| formula | symmetry | observed | theory | calculated max. energy gap near EF [eV] | calculated HOMO-LUMO gap [eV] |
|---|---|---|---|---|---|
| MgZn2O3 | Cmc2_1 | MgZn2O3 (alloy, P63mc): band gap 3.99 eV (film, optical transmission) | HSE06@PBE | 3.280 | 3.280 |